Computed values

Compound & Symmetry & System & Theory & Remark & Result & experimental value \\
\hline
Ni2TaHf3 & No. 42 & neutral Ni on the Hf site (next to 7 Hf, 4 Ni and 4 Ta), 36-atom cell & LDA & - & mean density of states in a window of roughly ±0.4 eV centred on E_F 1.008 states/eV per atom & - \\
Cu5AuPt2 & No. 139 & - & PBEsol & - & mean density of states in a window of roughly ±0.4 eV centred on E_F 0.440 states/eV per atom & - \\
LaScGa6 & P4/mmm & - & BEEF-vdW & - & mean density of states in a window of roughly ±0.4 eV centred on E_F 0.458 states/eV per atom & - \\
Sn2NbHfS8 & - & neutral vacancy on the S sublattice (site 5 of 8) in a sheet, 36-atom cell & r2SCAN+D3(BJ)-ATM & - & mean density of states in a window of roughly ±0.4 eV centred on E_F 0.254 states/eV per atom & - \\
B2 nickel monoaluminide & - & W at the Ni position, 1 in 16 & vdW-DF-cx & - & mean density of states in a window of roughly ±0.4 eV centred on E_F 0.481 states/eV per atom & - \\
Al4RhRu3 & No. 123 & Cd at the Al position (next to 4 Rh and 4 Ru), 1 in 16 & PBEsol & - & mean density of states in a window of roughly ±0.4 eV centred on E_F 0.622 states/eV per atom & - \\
NiRhSi2 & No. 99 & Co at the Ni position, 12.5% Co & HSE06 & - & mean density of states in a window of roughly ±0.4 eV centred on E_F 0.289 states/eV per atom & - \\
Mo13Ta2 & No. 2 & neutral vacancy on the Mo sublattice (site 4 of 7), 30-atom cell & HSE06 & - & mean density of states in a window of roughly ±0.4 eV centred on E_F 0.477 states/eV per atom & - \\
Ni3Pt3Ge2Si4 & No. 25 & Ga at the Si position (site 3 of 4), 1 in 16 & optB88-vdW & - & mean density of states in a window of roughly ±0.4 eV centred on E_F 0.266 states/eV per atom & - \\
Zn9Mg2Sr & No. 12 & neutral vacancy on the Zn sublattice (site 2 of 3), 36-atom cell & r2SCAN & - & mean density of states in a window of roughly ±0.4 eV centred on E_F 0.284 states/eV per atom & - \\
Ag4La3Mg & No. 123 & - & PBEsol & - & mean density of states in a window of roughly ±0.4 eV centred on E_F 0.907 states/eV per atom & - \\
AuNi4Sc & No. 216 & - & optB88-vdW & - & mean density of states in a window of roughly ±0.4 eV centred on E_F 1.075 states/eV per atom & - \\
B2 RuTi & - & Mg at the Ru position, 1 in 16 & optB88-vdW & - & mean density of states in a window of roughly ±0.4 eV centred on E_F 0.385 states/eV per atom & - \\
Ga4Ir2Sr3 & No. 12 & Ba at the Sr position (15-fold site), 1 in 12 & PBEsol & - & mean density of states in a window of roughly ±0.4 eV centred on E_F 0.592 states/eV per atom & - \\
ZnCuCr4Se8 & F-43m & - & r2SCAN & - & mean density of states in a window of roughly ±0.4 eV centred on E_F 0.267 states/eV per atom; spin polarisation near the Fermi level 60.53 %; highest spin magnetic moment among all atomic sites 3.068 Bohr magnetons & Cu0.5Zn0.5Cr2Se4 (alloy, Fd-3m): ordered moment 2.49 μB (for Cr, low-temperature neutron diffraction) \\
PtK4P2 & No. 166 & neutral Pt on the P site, 28-atom cell & vdW-DF-cx & - & mean density of states in a window of roughly ±0.4 eV centred on E_F 0.709 states/eV per atom & - \\
molybdenum monophosphide & No. 156 & Lu at the Mo position, 1 in 18 & r2SCAN+rVV10+SOC & - & mean density of states in a window of roughly ±0.4 eV centred on E_F 0.402 states/eV per atom & - \\
Zn2ZrSc & No. 123 & neutral Zn on the Zr site, 32-atom cell & PBEsol & - & mean density of states in a window of roughly ±0.4 eV centred on E_F 0.784 states/eV per atom & - \\
Mg4BaGe3 & No. 123 & neutral interstitial Ge, 32-atom cell & LDA & - & mean density of states in a window of roughly ±0.4 eV centred on E_F 0.239 states/eV per atom & - \\
HgNaRb2F6 & No. 225 & In at the Hg position, 1 in 4 & TASK & doubtful: the average over energy may be far from the value at the Fermi level itself, and can even change the other way & mean density of states in a window of roughly ±0.4 eV centred on E_F 0.402 states/eV per atom & - \\
Zr4SnC2Sb & P-6m2 & neutral H interstitial, 32-atom cell & r2SCAN+SOC & - & mean density of states in a window of roughly ±0.4 eV centred on E_F 0.401 states/eV per atom & - \\
ZnMg3Ca2 & No. 194 & - & r2SCAN & - & mean density of states in a window of roughly ±0.4 eV centred on E_F 0.550 states/eV per atom & - \\
TiZr4HfSi4 & No. 83 & - & SCAN+rVV10 & - & mean density of states in a window of roughly ±0.4 eV centred on E_F 0.751 states/eV per atom & - \\
Ta5HfN6 & No. 164 & - & HSE06 & - & mean density of states in a window of roughly ±0.4 eV centred on E_F 0.229 states/eV per atom & - \\
In7Pt3 & No. 229 & Sn at the Pt position, 1 in 12 & r2SCAN+rVV10 & - & mean density of states in a window of roughly ±0.4 eV centred on E_F 0.228 states/eV per atom & - \\
Sn2Nb2ZrHf & No. 107 & - & r2SCAN & - & mean density of states in a window of roughly ±0.4 eV centred on E_F 0.549 states/eV per atom & - \\
SrAg3Ga2 & P-1 & neutral Ag vacancy (next to 5 Ag and 4 Ga), 24-atom cell & HSE06 & - & mean density of states in a window of roughly ±0.4 eV centred on E_F 0.369 states/eV per atom & - \\
Sc4Sb2PS & No. 10 & neutral vacancy on the Sb sublattice (site 1 of 2), 32-atom cell & HSE06 & - & mean density of states in a window of roughly ±0.4 eV centred on E_F 0.319 states/eV per atom & - \\
Zr2Hf3C4N & No. 166 & neutral vacancy on the C sublattice (next to 6 Hf), 30-atom cell & rev-vdW-DF2 & - & mean density of states in a window of roughly ±0.4 eV centred on E_F 0.209 states/eV per atom & - \\
PtTa & No. 51 & - & HSE06 & - & mean density of states in a window of roughly ±0.4 eV centred on E_F 0.611 states/eV per atom & - \\
Pb2AsI & No. 160 & neutral vacancy on the I sublattice, 28-atom cell & AM05 & - & mean density of states in a window of roughly ±0.4 eV centred on E_F 0.186 states/eV per atom & - \\
Co7Rh3 & No. 187 & - & AM05 & - & mean density of states in a window of roughly ±0.4 eV centred on E_F 1.193 states/eV per atom; spin polarisation near the Fermi level -16.66 %; highest spin magnetic moment among all atomic sites 1.747 Bohr magnetons & - \\